First-principles data

intermetallic Ti3Mo2Ni in #123 / DFT (LDA) / formation energy: -0.23 eV per atom
NiAs-type titanium arsenide in #194, at p = 6 GPa / DFT (LDA) / computed band gap: 0.00 eV
scandium indium nitride (ScInN2) in #166, -0.75% isotropic strain within the (0001) plane / DFT-r2SCAN / volume: 11.9 Å³ per atom
CaLaZnTaO6 in #8 / DFT-PBEsol / volume: 12.3 Å³ per atom
hafnium nickel germanide (HfNiGe) in #186 / DFT-PBEsol / bulk modulus: 162 GPa
intermetallic YPdAg4 in #216, at the lattice parameters of CaPdAg4 / DFT-PBEsol / density of states within about 0.2 eV of the Fermi level: 0.627 states/eV per atom / Drude plasma energy (mean over directions): 4.627 eV / resistivity times mean free path, ρλ (mean over directions): 12.63 10⁻¹⁶ Ω m²
ZnInGaSe3Te in #1 / SOGGA / hole mass (harmonic mean over directions): 0.253 m_e
barium strontium molybdenum oxide (BaSrMo2O8) in #6, +1.6% isotropic strain within the (100) plane / DFT-PBEsol / lowest optical phonon at the zone centre (negative if imaginary): 38.90 cm⁻¹
Li2MgZnSb2 in P-4m2 / PET-OMat-S (machine-learned potential) / volume: 23.4 Å³ per atom
Cd3Zn3S4Se2 in #156 / MACE-MPA-0 (machine-learned potential) / shear modulus (Hill average): 20.00 GPa / Young's modulus (Hill average): 53.45 GPa / elastic constant C11: 81.19 GPa / elastic constant C12: 43.50 GPa / elastic constant C13: 34.15 GPa / elastic constant C33: 104.4 GPa
Ge4S3Te in #12 / rSCAN (remark: doubtful: it includes the strain energy of another functional's geometry) / formation energy: -0.08 eV per atom
BaPdO3 in P63mc / DFT-PBEsol / mean electronic relative permittivity: 5.710 / long-wavelength refractive index (mean over directions): 2.389
scandium nitride (Sc2N) in #166 / PET-OMat-S (machine-learned potential) / bulk modulus: 92 GPa
Sr6Ca2N4Se in R3m, +1.6% biaxial strain in the (0001) plane / DFT-PBEsol / lowest optical phonon at the zone centre (negative if imaginary): 59.98 cm⁻¹
CdSnGeZnS4 in Pm / GW (G0W0@r²SCAN) (remark: doubtful: differences from other cells or methods may come from unequal k-meshes, smearings or other settings) / computed smallest direct gap: 1.754 eV
MoSi2-type Ti2Pd, +1.5% biaxial (110) strain at constant perpendicular cell length / DFT-r2SCAN / density of states within about 0.2 eV of the Fermi level: 0.613 states/eV per atom / mean Fermi velocity: 4.283 10⁵ m/s / energy relative to the unstrained cell: 7.307 meV/atom / mean in-plane stress, positive in tension: 4.690 GPa
Cs2MoO2S2 in #15, -1.2% isotropic strain within the (001) plane / DFT-HSE06 / computed band gap: 3.17 eV
Ga6NP5 in #25 / r²SCAN+D3(BJ)-ATM / hole mass (harmonic mean over directions): 0.317 m_e
PbHfO3 in R3m, at 15 GPa / DFT-HSE06 / volume: 13.1 Å³ per atom [experiment: PbHfO3 (Pbam) at ambient pressure: volume 14.12 Å³/atom (diffraction)]
Sc3AlSi2 in Immm, +1.12% shear strain between [100] and [010] / SevenNet-0 (machine-learned potential) / energy relative to the unstrained cell: 0.378 meV/atom / shear stress: 0.572 GPa
intermetallic InCu2Sn4 in #166, -2% isotropic strain within the (11-20) plane / DFT-PBEsol / computed band gap: 0.00 eV
magnesium mercury sulfide (MgHgS2) in #31, at the lattice parameters of MgHgSe2 / DFT-PBEsol / lowest optical phonon at the zone centre (negative if imaginary): 13.46 cm⁻¹
iron gallium silicide (Fe3GaSi2) in #191, +1.6% isotropic strain within the (0001) plane / DFT-HSE06 / computed band gap: 0.00 eV
CdMg2S2Se in #44 / PET-OMat-S (machine-learned potential) / volume: 25.2 Å³ per atom